First-principles data

| Compound | Space group | System | Functional | Remark | Result | lab value |
|---|---|---|---|---|---|---|
| Sc2ZrN2S2 | P-6m2 | - | RPBE | - | orientationally averaged effective hole mass (harmonic average) 0.261 m₀ | - |
| ordered Ta₃Ge₀.₅Si₀.₅ | #200 | - | r2SCAN | - | mean atomic volume 16.8 Å3/atom | - |
| TiGePTe₂ | - | 2D sheet | PBEsol | without LO-TO splitting | ω_max(Γ) 295 cm^-1 | - |
| SnGeSSe₃ | #156 | - | TASK | - | orientationally averaged effective hole mass (harmonic average) 0.471 m₀ | - |
| AlB5P6 | Amm2 | - | PBE+D2 | doubtful: it includes the strain energy of another functional's geometry | formation enthalpy 0.16 eV per atom | - |
| Pb₂Sn₄SSe₅ | #8 | - | MACE-MPA-0 (machine-learned potential) | - | formation enthalpy -0.47 eV per atom | - |
| ordered Si₀.₂₅Ge₀.₇₅O₂ | #5 | -1% uniaxial strain along [010] | GLLB-SC | - | orientationally averaged effective hole mass (harmonic average) 3.567 m₀ | - |
| Zr₂NiAuIn | #65 | +3.6% shear strain between [001] and [010] | r2SCAN | - | N(E) within ~0.2 eV of EF 0.537 states/eV per atom | - |
| LiSbS₂ | #166 | - | PBEsol | - | mean atomic volume 19.8 Å3/atom | - |
| Ge₂VPS₅ | #156 | - | LDA | doubtful: it includes the strain energy of another functional's geometry | formation enthalpy -0.35 eV per atom | - |
| KLaSn2O6 | P4/mmm | - | MACE-MPA-0 (machine-learned potential) | - | elastic stiffness coefficient c44 72.85 GPa; Poisson's ratio (Voigt–Reuss–Hill average) 0.266; longitudinal acoustic velocity (polycrystalline average) 6.463 km s⁻¹; S-wave velocity of the polycrystalline material 3.652 km s⁻¹; Debye temperature ΘD from the average sound velocity 504.0 K | - |
| HfSSe | #12 | +1.2% shear strain between [010] and [100] | rev-vdW-DF2 | - | orientationally averaged effective hole mass (harmonic average) 0.265 m₀; strain energy Es 0.180 meV atom⁻¹; σ_shear 0.200 GPa | - |
| ordered Mg₀.₈Hg₀.₂O | #71 | - | SevenNet-l3i5+D3(BJ) (machine-learned potential) | - | mean atomic volume 10.6 Å3/atom | - |
| Ba₂TiSnO₆ | #123 | - | LDA | - | computed bandgap energy 2.37 eV | - |
| NbVN₂ | #44 | - | PET-OMat-S (machine-learned potential) | - | mean atomic volume 9.9 Å3/atom | - |
| InGaAlN₃ | #8 | +1.2% biaxial strain in the (010) plane | HSE06@PBE | - | computed bandgap energy 2.06 eV | - |
| Li₈S₃O | #221 | +2.25% biaxial strain in the (001) plane, other dimensions held | PBEsol | - | orientationally averaged effective hole mass (harmonic average) 0.768 m₀; strain energy Es 4.757 meV atom⁻¹; average in-plane stress (tensile positive) 2.521 GPa | - |
| actinium dihydride (AcH₂) | #225 | -1.5% uniaxial strain along [111] | LDA+SOC | - | N(E) within ~0.2 eV of EF 0.300 states/eV per atom; Fermi velocity averaged over the Fermi surface 5.663 10⁵ m/s; strain energy Es 1.274 meV atom⁻¹; uniaxial normal stress (compression negative) -1.658 GPa | - |
| CaCdPb | #189 | +2% uniaxial strain along [1-100] | PBE+D3 | - | mean atomic volume 28.0 Å3/atom | - |
| ReRu | #156 | +3% biaxial strain in the (0001) plane | PBEsol | - | strain perpendicular to the (0001) plane -1.865 % | - |
| BaAl₂SnO₆ | #155 | - | WC | doubtful: the gap is so narrow that the bands may be inverted | electron band mass 0.18 m₀ | - |
| InGaN2 | P3m1 | -3% uniaxial strain along [11-20] | PBEsol | - | strain energy Es 7.789 meV atom⁻¹; uniaxial normal stress (compression negative) -6.190 GPa | - |
| CrTeO3F | P21/c | - | PBE+U | - | formation enthalpy -2.12 eV per atom | - |
| TaNbCN | #25 | -2% uniaxial strain along [010] | PBEsol | - | computed bandgap energy 0.00 eV | - |
| LiHgC12 | P6/mmm | - | PBE | doubtful | lattice constant c 12.13 Å | - |
| platinum disulfide (PtS₂) | #164 | +1.6% biaxial strain in the (0001) plane, other dimensions held | PET-MAD-S 1.6+D3(BJ) (machine-learned potential) | doubtful: it relaxed to a cell whose proportions differ from the given one's by over 8% | strain energy Es 6.697 meV atom⁻¹; average in-plane stress (tensile positive) 3.535 GPa | - |
| trigonal tellurium | #154 | -1.6% biaxial strain in the (0001) plane | PET-MAD-S 1.6+D3(BJ) (machine-learned potential) | - | mean atomic volume 34.3 Å3/atom | unstrained Te (P3221): volume 33.77 Å³/atom (diffraction) |
| Os2P2NF | Pc | - | LDA | doubtful: the gap is so narrow that the bands may be inverted | electron band mass 0.95 m₀ | - |
| 2H-niobium disulfide | - | at 4 GPa | GFN1-xTB (tight binding) | without LO-TO splitting | ω_max(Γ) 373 cm^-1 | NbS2 (3-layer polytype, R3m) at ambient pressure: highest zone-centre phonon 450 cm⁻¹ (Raman spectroscopy) |
| Ta₂NbN₃ | #143 | - | r2SCAN | doubtful: it includes the strain energy of another functional's geometry | formation enthalpy -1.33 eV per atom | - |
| MnFe₄Co₃ | #6 | -1.5% uniaxial strain along [001], other dimensions held | PBE | - | net magnetization 2.15 Bohr magnetons per atom | - |
| CsBa₂AsBr₂ | #187 | -1.5% biaxial strain in the (0001) plane | PBE | doubtful | ε∞ (isotropic average) 4.839 | - |